RbMgBi in P4/nmm | r2SCAN+rVV10 | V/N: 35 Å3/atom
delta-Ni2Al3 | r2SCAN | V/N: 14 Å3/atom
RaSr3 in P63/mmc | PBEsol | V/N: 55 Å3/atom
L10 FePt in P4/mmm | r2SCAN | V/N: 14 Å3/atom; vs measured: volume 13.70 Å³/atom (diffraction)
CsHS in P4/nmm | r2SCAN | V/N: 27 Å3/atom
Rb2HfSe3 in C2/m | r2SCAN+rVV10 | V/N: 30 Å3/atom
MgPtIr2O6 in Cmmm | r2SCAN | V/N: 11 Å3/atom
CuF3 in R-3c | LDA | V/N: 11 Å3/atom
WSCl4 in P-1 | r2SCAN+rVV10 | V/N: 25 Å3/atom; vs measured: volume 26.27 Å³/atom (diffraction)
anglesite (PbSO4) in Pnma | HSE06 | V/N: 14 Å3/atom
BPS4 in I222 | optB86b-vdW | V/N: 22 Å3/atom; vs measured: volume 22.15 Å³/atom (diffraction)
Cd2O(OH)2 in P-3m1 | r2SCAN | V/N: 11 Å3/atom
Zr2Pd in I4/mcm | r2SCAN | V/N: 20 Å3/atom; vs measured: Zr2Pd (I4/mmm): volume 19.87 Å³/atom (diffraction)
LiMgCd in I4mm | r2SCAN | V/N: 19 Å3/atom
Y2TlC in P63/mmc | r2SCAN | V/N: 23 Å3/atom
YTe in Pm-3m | PBEsol | V/N: 26 Å3/atom; vs measured: YTe (Fm-3m): volume 28.30 Å³/atom (diffraction)
B2As4O9 in P63 | r2SCAN+rVV10 | V/N: 15 Å3/atom
Li2Au in Fm-3m | r2SCAN | V/N: 19 Å3/atom
Y5Rh3 in P63/mcm | r2SCAN | V/N: 23 Å3/atom
Be2Os(CN)6 in P1 | r2SCAN+rVV10 | V/N: 13 Å3/atom
Ru2B3 in P63/mmc | r2SCAN | V/N: 9 Å3/atom; vs measured: volume 9.36 Å³/atom (diffraction)
SrSbO2Cl in Cmcm | r2SCAN+rVV10 | V/N: 18 Å3/atom
CsAgF4 in I4/mcm | r2SCAN+rVV10 | V/N: 20 Å3/atom
tetradymite-type Bi2TeSe2 in R-3m | PBE | V/N: 34 Å3/atom; vs measured: volume 29.43 Å³/atom (diffraction)
Ru7GaSi5P in P212121 | r2SCAN | V/N: 13 Å3/atom
Si5H4 in Imma | r2SCAN+rVV10 | V/N: 16 Å3/atom
K2LiCoCl6 in P-3m1 | r2SCAN+rVV10 | V/N: 23 Å3/atom
CsAu in P63/mmc | r2SCAN | V/N: 40 Å3/atom; vs measured: CsAu (Pm-3m): volume 38.60 Å³/atom (293 K, diffraction)
SrWO3 in Pm-3m | PBEsol | V/N: 12 Å3/atom
Ti6RuRh in Pm-3 | r2SCAN | V/N: 16 Å3/atom
BaCoGe2O6 in Pmmm | r2SCAN+U | V/N: 12 Å3/atom
Pb4CdTe5 in I4/m | r2SCAN+rVV10 | V/N: 33 Å3/atom